| Formula | Symmetry | Case | experimental value | Method | Result |
|---|---|---|---|---|---|
| CaAl₂S₄ | - | freestanding sheet | - | PBEsol | mean 2D Young's modulus 95.47 N/m |
| LuN | No. 225 | - | - | PET-OMAD-S (machine-learned potential) | bulk modulus 154 GPa |
| 3R-CuRhO₂ | - | - | - | SevenNet-0 (machine-learned potential) | lowest optical phonon frequency at Γ (imaginary shown as negative) 96.96 cm^-1 |
| In₂S₃ | No. 166 | ε_[11̄00] = -1%, uniaxial | unstrained In2S3 (R-3c): volume = 21.83 Å³/atom (diffraction) | PET-OMat-S+D3(BJ) (machine-learned potential) | cell volume per atom 22.1 Å3/atom |